crystal, space group, case, functional, remark, result, observed
manganese iron carbide (MnFe2C), P21/c, -, MACE-MPA-0 (machine-learned potential), -, formation energy per atom -0.04 eV atom⁻¹, -
Ba1 Nb1 O6 Pb1 Ta1, I4/mmm, -, PBEsol+DMFT, -, calculated Eg 0.00 eV, -
BaAl2Si2, I4/mmm, "(101) surface, 8.0 Å film", GGA-PBEsol, -, specific surface energy 0.77 J/m², -
β-gallium sesquiselenide, Cc, "Ti-for-Ga substitution (site 2 of 2), 1 out of 12", GGA-PBEsol, -, ΔE_sub -0.13 eV, -
ordered Hg0.75Zn0.25Te, I-42m, -, GAM, doubtful: it includes the strain energy of another functional's geometry, formation energy per atom -0.07 eV atom⁻¹, -
lanthanum zinc oxide (La2ZnO2), I4/mmm, "C-for-O substitution, 1 out of 10", HSE, -, density of electronic states g(E) within roughly 0.4 eV on either side of the Fermi level 0.248 states/eV per atom, -
MgCd2Zn4Te7, R3m, "neutral Mg-on-Zn antisite (site 4 of 4), 42-atom cell, from the pure elements", GGA-PBEsol, -, E_f -0.86 eV, -
SnS, P21/m, "Se substituting for S, 1 in 16", LDA, -, calculated energy of the lowest unoccupied state relative to the highest occupied state 0.195 eV, -
indium aluminum gallium antimonide (InAl3GaSb5), Cm, -, r2SCANh, -, threshold energy for strong absorption (10 per micrometer) 2.402 eV; 589 nm reflectivity 35.99 %; optical constant n at 589 nm 3.983; optical constant n at 193 nm 0.977; imaginary refractive index (193 nm) 2.516, -
TiV8Mo3 intermetallic, P3m1, "W-for-Mo substitution (next to 3 Mo, 1 Ti and 12 V), 1 out of 9", r²SCAN, -, density of electronic states g(E) within roughly 0.4 eV on either side of the Fermi level 0.718 states/eV per atom, -
CaPdAu, C2/m, "neutral Au-on-Ca antisite, 36-atom cell, from the pure elements", GGA-PBEsol, -, E_f 1.21 eV, -
thallium manganese vanadium chloride (TlMnVCl6), P312, "(11-20) slab, film 9.5 angstroms in thickness", r²SCAN, doubtful: the reference from which the result counts may be unsound, specific surface energy 0.16 J/m², -
cubic perovskite BaNbO3, -, "Zr-for-Nb substitution, 14.3% Zr-doped", HSE, -, density of electronic states g(E) within roughly 0.4 eV on either side of the Fermi level 0.194 states/eV per atom, -
Co2AgAl intermetallic, P-6m2, "(11-20) slab, film 8.0 angstroms in thickness", GGA-PBEsol, -, density of electronic states g(E) within roughly 0.2 eV on either side of the Fermi level 1.085 states/eV per atom; spin polarisation in the vicinity of the Fermi level -60.96 %; highest spin magnetic moment among all atomic sites 1.471 μB, -
MoPd12, Im-3, "(001) surface, 11.0 Å film", MEAM (force field), -, specific surface energy 1.44 J/m², -
zinc diarsenide, I4122, "neutral As self-interstitial, periodic cell with 24 atoms", LAK, -, calculated largest eigenvalue gap in the neighborhood of the Fermi level 0.572 eV; calculated energy of the lowest unoccupied state relative to the highest occupied state 0.000 eV, undoped ZnAs2 (P21/c): band gap 0.92 eV
Al6 As1 N1 Sb4, C2, -, r²SCAN, -, a 5.783 Å; b lattice parameter 17.16 Å; cell parameter along the c axis 5.794 Å, -
V4WRu intermetallic, -, "film, in (110) orientation,, slab thickness of about 8 Å", HSE12, -, calculated Eg 0.00 eV, -
ordered Sn0.5Ge0.4375Si0.0625, P1, -, r²SCAN, -, a 4.312 Å; b lattice parameter 7.501 Å; cell parameter along the c axis 14.83 Å, -
Ta4Mo2RuCo, R-3m, "W substituting for Mo, 1 in 8", GGA-PBEsol, -, density of electronic states g(E) within roughly 0.4 eV on either side of the Fermi level 0.513 states/eV per atom; spin polarisation in the vicinity of the Fermi level 24.84 %; M_tot per cell 4.788 μB; highest spin magnetic moment among all atomic sites 1.085 μB, -
ScCo4Sn2Ge4, I-42m, -, r2SCAN+rVV10, -, density of electronic states g(E) within roughly 0.4 eV on either side of the Fermi level 0.485 states/eV per atom, -
VSn2S2Se4, Cm, -, r2SCAN+D3(BJ), -, calculated Eg 0.00 eV, -
Sc3SiN, -, "(100) film, about 9 Å thick (on the ordered crystal's own axes), with Lu for the outermost Sc", GGA-PBEsol, -, density of electronic states g(E) within roughly 0.2 eV on either side of the Fermi level 0.853 states/eV per atom, -
strontium platinum germanide (Sr3Pt4Ge2), C2/m, "La-for-Sr substitution (12-fold site), 1 out of 9", r²SCAN, -, ΔE_sub -0.73 eV, -
LaRh2Zn5 intermetallic, Immm, "(010) slab, film 11.2 angstroms in thickness", HSE, -, E_vac − EF 3.86 eV, -
Zr2AuAg, P4mm, "(110) surface, 7.4 Å film", r2SCAN+SOC, -, specific surface energy 1.59 J/m², -
PdZnF6, R-3, -, PET-OMat-S+D3(BJ) (machine-learned potential), -, mean atomic volume 12.4 Å³/atom, volume 12.10 Å³/atom (diffraction)
Ge1 N3 Ti4, P63/mmc, -, MACE-MPA-0 (machine-learned potential), -, polycrystalline shear modulus in the Voigt-Reuss-Hill approximation 135.4 GPa; Hill Young's modulus EH 335.7 GPa; elastic tensor component C11 380.3 GPa; elastic tensor component C12 104.0 GPa; elastic tensor component C13 146.4 GPa; elastic tensor component C33 385.2 GPa, -
S2 Te1 Zn3, Imm2, -, HSE, -, calculated largest eigenvalue gap in the neighborhood of the Fermi level 2.092 eV; calculated energy of the lowest unoccupied state relative to the highest occupied state 2.092 eV, -
La3Pd2CuAl3 intermetallic, P-62m, -, SOGGA, -, density of electronic states g(E) within roughly 0.2 eV on either side of the Fermi level 0.589 states/eV per atom, -
Ni3Ge4, C2/m, "(001) surface, 9.3 Å film", GGA-PBEsol, -, density of electronic states g(E) within roughly 0.2 eV on either side of the Fermi level 0.531 states/eV per atom, -
Al6 As5 Sb1, P-4m2, "Sn-for-Al substitution (site 3 of 3), 1 out of 12", MACE-MPA-0 (machine-learned potential), -, ΔE_sub 0.83 eV, -